Simulation summary

RbNbSe3 (Cmc21) | r²SCAN (remark: doubtful: the gap is so narrow that the bands may be crossed or inverted) | computed minimum direct band gap 0.086 eV
Ag2AlBS4 (I-4), ε_biax = -1.5% in the (001) plane | HSE06 | computed minimum direct band gap 3.469 eV
rocksalt calcium oxide, under +1.8% shear between [110] and [001] | LDA | computed minimum direct band gap 3.737 eV [measured: unstrained CaO (NaCl structure, Fm-3m): smallest direct gap 6.88 eV (2 K, at X)]
GaAl2N3 (I-4m2) | MS2 | computed minimum direct band gap 3.473 eV [measured: GaAl2N3 (alloy, P63mc): band gap 4.87 eV (film, optical transmittance and reflectance)]